- CdH$_{2}$O$_{2}$ (#164), neutral O monovacancy (V$_\text{O}$), supercell of 30 atoms: HSE06@PBE theoretical widest band gap in the vicinity of the Fermi level 3.896 eV, theoretical HOMO-LUMO gap 3.896 eV [experimental value: CdH2O2 (P-3m1): band gap 4.45 eV (nanostructure, 40 nm, optical absorption)]
- rock-salt HfC (Fm-3m), (001) surface, 11.4 Å film: LDA electronic DOS in a window of about ±0.2 eV centered on the Fermi energy 0.152 states/eV per atom
- GeSb$_{2}$Te$_{4}$ (#166): PBEsol lattice constant a 4.246 Å, unit-cell edge length c 38.82 Å, volumetric mass density 6.793 g/cm^3, average nearest-neighbor distance 2.982 Å, shortest interatomic distance 2.933 Å [experimental value: a = 4.25, c = 41 Å (trigonal), density 6.467 g/cm³ (stable, layered, calculated from lattice parameters)]
- In$_{2}$GaAs$_{2}$Sb(010) (#44), 6.4-Å-thick slab: LDA (remark: doubtful: it includes the strain energy of another functional's geometry) surface energy 0.71 J m⁻²
- lakargiite (CaZrO$_{3}$), (100) facet, 11.6-Å-thick slab: LDA theoretical E$_{gap}$ 3.85 eV
- CoNiCu (#156), Li-for-Cu substitution (Li$_\text{Cu}$), 11.1% Li doping: WC electronic DOS in a window of about ±0.4 eV centered on the Fermi energy 1.038 states/eV per atom, spin polarization near the Fermi level -62.80 %, M$_{tot}$ per cell 19.2 μB, max. atomic spin moment m$_{s}$ 1.601 μB
- ZnWO4 (P2/c), Cl substituting for O (2-fold site), 1 in 16: r2SCAN+rVV10 theoretical widest band gap in the vicinity of the Fermi level 2.554 eV, theoretical HOMO-LUMO gap 0.755 eV
- Co2GeSi (P21): PBE (remark: doubtful: it includes the strain energy of another functional's geometry) heat of formation -0.34 eV atom⁻¹
- Sc2InN3 (Immm): LDA average electron effective mass 0.41 m_0
- W$_{3}$MoSi$_{8}$ (#10), Nb-for-W substitution (Nb$_\text{W}$) (site 1 of 2), 1 in every 6 substituted: PBE (remark: doubtful: it includes the strain energy of another functional's geometry) substitutional energy -0.48 eV
- TiTaGe$_{2}$(010) (#38), 6.1-Å-thick slab: PBE vacuum work function 3.82 eV
- HfZrS2Se2 (P3m1), under +2.4% of biaxial strain in the (0001) plane: LDA theoretical widest band gap in the vicinity of the Fermi level 0.458 eV, theoretical HOMO-LUMO gap 0.458 eV
- CuNiS$_{2}$ (#156), Pt-for-Ni substitution (Pt$_\text{Ni}$) (site 3 of 3), 1 in every 9 substituted: r2SCAN electronic DOS in a window of about ±0.4 eV centered on the Fermi energy 0.460 states/eV per atom
- Cd$_{2}$ZnSSe$_{2}$(010) (#8), 8.4-Å-thick slab: HSE06@PBE theoretical lowest direct band-gap energy E$_{dir}$ 2.428 eV
- InGa$_{2}$AlSb$_{2}$As$_{2}$ (#8): LDA theoretical E$_{gap}$ 0.17 eV
- MnO$_{2}$ (#102), N-for-O substitution (N$_\text{O}$), 1 in every 24 substituted: PBE lattice constant a 4.446 Å, unit-cell edge length c 2.862 Å, average distance from the impurity site to the 3 nearest atoms 1.866 Å, relative change in volume per atom 0.044 %
- In$_{6}$Al (#12): r2SCAN (remark: doubtful: it relaxed to a cell whose proportions differ from the given one's by over 8%) heat of formation 0.07 eV atom⁻¹
- InGaN$_{2}$ (#160), neutral Ga monovacancy (V$_\text{Ga}$), supercell of 28 atoms: PW91 M$_{tot}$ per cell 2.949 μB, max. atomic spin moment m$_{s}$ 0.218 μB
- NbWSe$_{4}$ (#164): PBE+D3(BJ) lattice constant a 3.349 Å, unit-cell edge length c 25.37 Å
- 3R-NbS$_{2}$: MACE-MPA-0 (machine-learned potential) (remark: doubtful: it includes the strain energy of another functional's geometry) heat of formation -1.00 eV atom⁻¹ [experimental value: NbS2 (phase not stated): formation enthalpy -356 kJ/mol, or -1.23 eV/atom (298.15 K)]
- GaAlN2 (Cm), B substituting for Ga (site 1 of 2), 1 in 8: PBE theoretical widest band gap in the vicinity of the Fermi level 2.914 eV, theoretical HOMO-LUMO gap 2.914 eV
- InGa$_{2}$Al$_{2}$N$_{5}$ (#8), neutral N monovacancy (V$_\text{N}$) (next to 3 Ga and 1 In), supercell of 30 atoms: WC (remark: doubtful) M$_{tot}$ per cell 0.938 μB
- quartz (SiO$_{2}$) (#152), (10$\bar{1}$0) facet, 10.0-Å-thick slab: PBE electron affinity 3.95 eV [experimental value: SiO2 (amorphous): electron affinity 0.9 eV (300 K, approximate)]
- WMoO$_{4}$ (#8), 2D sheet, layer count 2: PBE+D3(BJ) E$_{vac}$ − E$_{VBM}$ 6.38 eV